DFT (PBEsol) predicts that LaTiTaO6 (space group P-31c, No. 163) (under biaxial strain of -0.5% in the (0001) plane) has a volume of 13.3 A^3/atom. optB86b-vdW predicts that Nb5Zn (space group P-62m, No. 189) has a volume of 17.8 A^3/atom. GFN1-xTB (tight binding) gives Sn3Ge8Si (space group P3m1, No. 156) a volume of 25.9 A^3/atom. r2SCAN meta-GGA gives wolframite InTaO4 (space group P2/c) (+1% biaxial strain in the (001) plane) a volume of 12.2 A^3/atom. In experiments on unstrained InTaO4 (P2/c), the volume is 11.98 Å³/atom (diffraction). r2SCAN meta-GGA predicts that PbMg3SeTe3 (space group P3m1) has a volume of 34.6 A^3/atom. HSE06 hybrid DFT gives Cr3Al (space group Pm-3n) a volume of 11.6 A^3/atom. HSE12 predicts that SrNiAuAg (space group R3m, No. 160) has a volume of 22.9 A^3/atom. HSE06 hybrid DFT predicts that NaAlI4 (space group I-4, No. 82) has a volume of 50.0 A^3/atom. In the lab, NaAlI4 (Pnma) shows a volume of 41.29 Å³/atom (diffraction). DFT-LDA gives PtNi3Si2 (space group P4mm, No. 99) a volume of 11.7 A^3/atom. r²SCAN-L predicts that In2O3 (space group R-3) has a volume of 13.6 A^3/atom. Experiment gives In2O3 (R-3c) a volume of 12.61 Å³/atom (diffraction). PET-MAD-S 1.6 (machine-learned potential) gives Na2CaHfTe4 (space group P2/m) a volume of 30.3 A^3/atom. r2SCAN meta-GGA gives Pd5SnGe (space group P4/mmm, No. 123) a volume of 16.1 A^3/atom. HSE12 gives delta′-NbN (space group P6_3/mmc, No. 194) (-0.8% uniaxial deformation along [0001]) a volume of 10.4 A^3/atom. In experiments on unstrained NbN (P63/mmc), the volume is 10.55 Å³/atom (diffraction). GAM gives Ti2RhPt (space group P4/mmm, No. 123) a volume of 15.4 A^3/atom. r2SCAN meta-GGA predicts that Ti3Mo2WB6 (space group C2, No. 5) has a volume of 10.3 A^3/atom. vdW-DF3-opt1 gives ScLaPt2Al2 (space group P-3m1, No. 164) (external pressure of 8 GPa) a volume of 18.4 A^3/atom. DFT (PBEsol) gives Hf6ZnAg5 (space group Cmm2, No. 35) a volume of 18.7 A^3/atom. MS0 predicts that B2 CoSi (-0.5% uniaxial deformation along [001]) has a volume of 10.5 A^3/atom. SevenNet-l3i5 (machine-learned potential) predicts that Cu2ZnSiO4 (space group I-4, No. 82) has a volume of 11.6 A^3/atom. PET-OMat-S (machine-learned potential) gives BaSe3 (space group C2/m, No. 12) a volume of 30.3 A^3/atom. Measurements on BaSe3 (P-421m) find a volume of 28.15 Å³/atom (diffraction). PBE0-1/3 predicts that CsRbKIrBr6 (space group F-43m, No. 216) has a volume of 35.3 A^3/atom. PET-MAD-S 1.6 (machine-learned potential) gives MoGeP (space group P4/nmm, No. 129) a volume of 15.0 A^3/atom. N12 gives ordered Ga0.6Al0.4P0.6As0.4 (space group Imm2, No. 44) a volume of 20.8 A^3/atom. HSE06 hybrid DFT predicts that Ti2SnO6 (space group P-31m, No. 162) has a volume of 10.7 A^3/atom. HSE06 hybrid DFT predicts that ordered Zr0.25Ti0.5Hf0.25O2 (space group Cmmm, No. 65) has a volume of 11.4 A^3/atom. MACE-MPA-0 (machine-learned potential) predicts that Sc3PdAl3Si2 (space group P-62m, No. 189) has a volume of 17.2 A^3/atom. GFN1-xTB (tight binding) predicts that 2H-WSe2 (space group P63/mmc) (remark: doubtful: it relaxed to a cell whose proportions differ from the given one's by over 8%) has a volume of 18.8 A^3/atom. In experiments on WSe2 (P63/mmc), the volume is 20.15 Å³/atom (diffraction). rev-vdW-DF2 predicts that Ti6BSb2 (space group P-62m, No. 189) has a volume of 16.5 A^3/atom. r2SCAN meta-GGA gives Mg6NiPtPd4 (space group I4/mmm, No. 139) (-0.8% uniaxial deformation along [001]) a volume of 15.3 A^3/atom. vdW-DF predicts that MgAg2TiSe4 (space group I-4, No. 82) has a volume of 28.7 A^3/atom. PBEsol+D3 predicts that SrMg3S4 (space group Cmmm, No. 65) has a volume of 19.5 A^3/atom. DFT (PBEsol) predicts that ordered Cd0.25Zn0.75WO4 (space group P2, No. 3) (under biaxial strain of +1% in the (100) plane) has a volume of 11.4 A^3/atom.